PBEsol+SOC predicts that zinc-blende Si0.5Sn0.5 ((111)-plane biaxial strain: +0.75%) has a calculated lowest direct band-gap energy E_dir of 0.331 eV.
hybrid DFT (HSE06) predicts that Hg4PbSe4Te (space group Imm2) has a calculated lowest direct band-gap energy E_dir of 0.477 eV.
revPBE0 predicts that NaLiScSbS4 (space group P2/m) has a calculated lowest direct band-gap energy E_dir of 3.050 eV.
revPBE0 predicts that SrAu2SnSe4 (space group I222) has a calculated lowest direct band-gap energy E_dir of 2.542 eV.
rVV10 predicts that γ-nitrogen (N) (at p = 1 GPa) has a calculated lowest direct band-gap energy E_dir of 6.645 eV. When N2 (Pa-3) is measured, the optical gap is 8.5 eV (film, 6 K, VUV absorption).
WC predicts that YLuC3N6 (space group R3) has a calculated lowest direct band-gap energy E_dir of 3.639 eV.
DFT (r2SCAN) gives Pb2GeS3 (space group Amm2) a calculated lowest direct band-gap energy E_dir of 1.152 eV.
rMS-RPBEl predicts that titanite-type CaGe2O5 (space group C2/c) has a calculated lowest direct band-gap energy E_dir of 3.126 eV.
hybrid DFT (HSE06) gives Sr4Li3AgTe4F4 (space group I-42m) a calculated lowest direct band-gap energy E_dir of 3.331 eV.
hybrid DFT (HSE06) gives Al4NPAs2 (space group P-4m2) a calculated lowest direct band-gap energy E_dir of 1.451 eV.
M06-SX predicts that SrMoS4 (space group I41/amd) (ε_biax = +4.5% in the (001) plane, all other strains zero) has a calculated lowest direct band-gap energy E_dir of 2.348 eV.
PBEsol+SOC gives ZnSb2O6 (space group P-31m) a calculated lowest direct band-gap energy E_dir of 1.552 eV. As measured, ZnSb2O6 (P42/mnm) has a band gap of 3.35 eV (powder, UV-vis diffuse reflectance).
HISS gives BaZrN2 (space group R-3m) (remark: doubtful) a calculated lowest direct band-gap energy E_dir of 1.194 eV. When BaZrN2 (P4/nmm) is measured, the smallest direct gap is 1.99 eV (298 K, diffuse reflectance).
evGW0@r2SCAN gives Cs2HfI3Cl3 (space group Fmm2) a calculated lowest direct band-gap energy E_dir of 5.192 eV.
r2SCAN+rVV10 predicts that LiAgAl2Sn2Se8 (space group Imm2) (+0.5% strain applied along the [001] axis) has a calculated lowest direct band-gap energy E_dir of 0.464 eV.
WC gives In2AlP2As (space group P3m1) a calculated lowest direct band-gap energy E_dir of 0.497 eV.
r2SCAN+D3(BJ) predicts that In3GaTeSe3 (space group R3m) (-2.4% uniaxial strain along [11-20]) has a calculated lowest direct band-gap energy E_dir of 0.386 eV.
r2SCAN+D3(BJ) gives W2SSe2Te (space group P3m1) a calculated lowest direct band-gap energy E_dir of 0.868 eV.
HSE06@PBE gives ordered Zr0.75Hf0.25O2 (space group Pmm2) (sheared by +3% between the [100] and [010] axes) a calculated lowest direct band-gap energy E_dir of 6.122 eV.
DD-RSH-CAM gives CH3F (space group P21/c) a calculated lowest direct band-gap energy E_dir of 13.37 eV.
hybrid DFT (HSE06) gives Cd5SSeTe3 (space group Cm) ((001)-plane biaxial strain: +4.5%) a calculated lowest direct band-gap energy E_dir of 1.229 eV and a mean in-plane normal stress in the tension-positive convention of 1.942 GPa.
hybrid DFT (HSE06) predicts that PdTeO3 (space group P21/m) ((001)-plane biaxial strain: +1%) has a calculated lowest direct band-gap energy E_dir of 2.528 eV and a median optical transition energy of 7.117 eV.
vdW-DF-cx predicts that Cd3Mg3SSe5 (space group P3m1) has a calculated lowest direct band-gap energy E_dir of 1.305 eV.
DFT (r2SCAN) predicts that Sn4H8N2S2 (space group C2/c) (+1% biaxial strain in the (001) plane) has a calculated lowest direct band-gap energy E_dir of 2.132 eV.
hybrid DFT (HSE06) predicts that Cs2KYBr6 (space group Fm-3m) (ε_biax = +3.6% in the (001) plane, all other strains zero) has a calculated lowest direct band-gap energy E_dir of 5.281 eV, an energy relative to the unstrained structure of 10.07 meV/atom and a mean in-plane normal stress in the tension-positive convention of 0.978 GPa.
GW (G0W0@r2SCAN) gives KMg4PAs2 (space group P4/mmm) (at 3 GPa) a calculated lowest direct band-gap energy E_dir of 1.969 eV.
r2SCAN+rVV10 gives C14H8Se2 (space group Pbca) (at p = 4 GPa) a calculated lowest direct band-gap energy E_dir of 2.208 eV.
SCAN+rVV10 gives MgTa2O6 (space group P42/mnm) a calculated lowest direct band-gap energy E_dir of 3.353 eV. When MgTa2O6 (P42/mnm) is measured, the optical gap is 4.28 eV (at an unstated temperature, from the absorption edge in transmission, on a single crystal).
hybrid DFT (HSE06) gives Cu2MgGeS2Se2 (space group C2) a calculated lowest direct band-gap energy E_dir of 1.712 eV.
hybrid DFT (HSE06) gives Ti2SnSe6 (space group C2/m) a calculated lowest direct band-gap energy E_dir of 0.828 eV.
hybrid DFT (HSE06) gives Y2TeO6 (space group I-42m) a calculated lowest direct band-gap energy E_dir of 4.274 eV.
DFT (r2SCAN) predicts that Tl4C2SeS5 (space group C2) has a calculated lowest direct band-gap energy E_dir of 1.946 eV.